Computed values

According to SevenNet-l3i5 (machine-learned potential), the neutral point defect P_N in In₂AlNP₂ (#156) (24-atom cell, from the pure elements) has a defect formation energy of -0.85 eV.
According to DFT (PBEsol), the point defect P_As in ThCr2Si2-type BaRu₂As₂ (#139) (1 in 10) (remark: doubtful: it includes the strain energy of another functional's geometry) has a substitution energy of -0.84 eV.
At the DFT (PBE) level, a (101) slab of beta-copper mercury iodide (5.6 Å film) shows a mean distance to the nearest neighbour of 2.574 Å, a distance between the film's outermost nuclei of 4.450 Å and a shortest distance between two atoms of 2.527 Å.
At the PET-OMat-S (machine-learned potential) level, the point defect Al_Zn (site 1 of 2) in ZnCdSe₂ (#156) (1 in 8) shows a substitution energy of 0.23 eV.
According to SevenNet-l3i5 (machine-learned potential), a (001) slab of Co₃Cu₂ (#71) (12.1 Å film) has a surface energy of 2.97 J/m2.
According to r2SCAN meta-GGA, the point defect Se_N (next to 3 In and 1 Sc) in ScIn₂AlGa₂N₆ (#8) (1 in 18) has a lattice constant a of 12.47 Å, a lattice constant b of 3.356 Å, a lattice constant c of 8.032 Å, a mean distance from the doped site to its 4 nearest neighbours of 2.542 Å and a change in volume per atom of 4.015 %.
According to PW91, a 2D sheet of Al₂BN₃ has an electron affinity of 2.14 eV.
According to MACE-MPA-0 (machine-learned potential), millerite (nickel monosulfide) (#160) has a volume of 13.9 Å³/atom. As measured, it has a volume of 13.96 Å³/atom (diffraction).
At the vdW-DF2 level, the point defect Bi_Sn (next to 4 Si) in Sn₂Ge₃Si₇ (#156) (1 in 6) shows a density of states within about 0.4 eV of the Fermi level of 0.186 states/eV per atom.
According to DFT (PBE), Ga substituting for Ni in NiWO4 (P2/c) (1 in 4) has a lattice constant a of 4.623 Å, a lattice constant b of 5.706 Å, a lattice constant c of 4.976 Å, a mean distance from the doped site to its 6 nearest neighbours of 2.019 Å and a change in volume per atom of 0.275 %.
According to DFT (PBE), SiGeCOS (#9) has a volume of 17.3 Å³/atom.
At the AM05 level, the point defect Cl_O in SrBi₂O₆ (#162) (1 in 18) (remark: doubtful: it includes the strain energy of another functional's geometry) shows a substitution energy of 0.76 eV.